DFT results

ScAgCl4 in P2/m | PBE+D3(BJ) (remark: without LO-TO splitting) | top optical phonon 314 cm⁻¹
alpha-Al2O3 in R-3c, at 5 GPa | rigid-ion Morse (force field) (remark: without LO-TO splitting) | top optical phonon 945 cm⁻¹ [measured: Al2O3 (corundum, R-3c) at ambient pressure: highest zone-centre phonon = 751 cm⁻¹ (ceramic, Raman backscattering)]
B2NP in P-6m2 | PET-OMat-S+D3(BJ) (machine-learned potential) (remark: without LO-TO splitting) | top optical phonon 1334 cm⁻¹
Hg3S2Se in P-3m1 | PET-OMAD-S (machine-learned potential) (remark: without LO-TO splitting) | top optical phonon 215 cm⁻¹
Cd2HgTe3 in I-4m2, biaxial ε∥ = -1.6%, (001) plane | r²SCAN (remark: without LO-TO splitting) | top optical phonon 152 cm⁻¹
Ti2Hf2VN5 in I4mm | PET-OMat-S (machine-learned potential) (remark: without LO-TO splitting) | top optical phonon 618 cm⁻¹
ordered Ga0.5Al0.5P in R3m, under 0.5 GPa | GGA-PBE (remark: without LO-TO splitting) | top optical phonon 429 cm⁻¹
ordered Hf0.5Zr0.5O2 in P-421m | GGA-PBEsol (remark: without LO-TO splitting) | top optical phonon 784 cm⁻¹
CuAu-I ordered In0.5Ga0.5As in P-4m2, under 4.5 GPa | GGA-PBEsol (remark: without LO-TO splitting) | top optical phonon 265 cm⁻¹
fluorite-type CoSi2, biaxial ε∥ = -1%, (111) plane | r²SCAN (remark: without LO-TO splitting) | top optical phonon 362 cm⁻¹
hcp Cd in P63/mmc | r²SCAN (remark: without LO-TO splitting) | top optical phonon 87 cm⁻¹
Al3As2Sb in P3m1, -4.5% biaxial strain in the (11-20) plane, other dimensions held | GGA-PBE (remark: without LO-TO splitting) | top optical phonon 400 cm⁻¹
CrTaC2 in P4/mmm | PET-OMat-S (machine-learned potential) (remark: without LO-TO splitting) | top optical phonon 643 cm⁻¹
YGaAl2N4 in P-42m | SevenNet-l3i5 (machine-learned potential) (remark: without LO-TO splitting) | top optical phonon 696 cm⁻¹
MoS2, sheet | r²SCAN (remark: without LO-TO splitting) | top optical phonon 468 cm⁻¹
Ni6InAs in P4/mmm | GGA-PBE (remark: without LO-TO splitting) | top optical phonon 274 cm⁻¹
Mg2ZnO3 in Pmmm, under 4.5 GPa | GGA-PBEsol (remark: without LO-TO splitting) | top optical phonon 622 cm⁻¹
Li2TaSbO6 in R3 | vdW-DF-cx (remark: without LO-TO splitting) | top optical phonon 814 cm⁻¹
MgZnGeO4 in Imma | rigid-ion Morse (force field) (remark: without LO-TO splitting) | top optical phonon 859 cm⁻¹
ordered Hf0.6Zr0.4N in R-3m | PET-OMat-S (machine-learned potential) (remark: without LO-TO splitting) | top optical phonon 503 cm⁻¹
Ag3Zn in Pm-3m | GGA-PBE (remark: without LO-TO splitting) | top optical phonon 160 cm⁻¹
MgHf2Nb in Pmm2 | GGA-PBE (remark: without LO-TO splitting) | top optical phonon 259 cm⁻¹
Ca2MnNbO6 in P4/mmm | CHGNet 0.3.0 (machine-learned potential) (remark: without LO-TO splitting) | top optical phonon 621 cm⁻¹
rock-salt NaBr, biaxial ε∥ = +4.5%, (001) plane | PW91 (remark: without LO-TO splitting) | top optical phonon 153 cm⁻¹ [measured: NaBr (Fm-3m): highest zone-centre phonon = 135 cm⁻¹ (film, far-infrared transmission)]
LaCl3 in P63/m, on the lattice of LaBr3 | PET-MAD-S 1.6 (machine-learned potential) (remark: without LO-TO splitting) | top optical phonon 241 cm⁻¹
Bi3AlO6 in R3 | SevenNet-l3i5 (machine-learned potential) (remark: without LO-TO splitting) | top optical phonon 578 cm⁻¹
matlockite-type SrFCl in P4/nmm, +2.4% biaxial strain in the (001) plane, other dimensions held | GGA-PBEsol (remark: without LO-TO splitting) | top optical phonon 294 cm⁻¹
HfSeO, 2D slab, under an in-plane biaxial strain of +2% | GGA-PBE (remark: without LO-TO splitting) | top optical phonon 429 cm⁻¹
tetragonal CsO2 in I4/mmm | GGA-PBEsol (remark: without LO-TO splitting) | top optical phonon 1189 cm⁻¹ [measured: highest zone-centre phonon = 1137 cm⁻¹ (300 K, Raman)]
beta-brass (CuZn) in Pm-3m | GGA-PBE (remark: without LO-TO splitting) | top optical phonon 196 cm⁻¹
wurtzite ZnO, -1.2% uniaxial strain parallel to [0001] | GGA-PBE (remark: without LO-TO splitting) | top optical phonon 513 cm⁻¹ [measured: ZnO (P63mc): highest zone-centre phonon = 552 cm⁻¹ (the silent B1 mode, at 10 K, by inelastic neutron scattering, on a single crystal)]
MgCdNF in P3m1, +1.5% biaxial strain in the (0001) plane | PET-OMat-S (machine-learned potential) (remark: without LO-TO splitting) | top optical phonon 540 cm⁻¹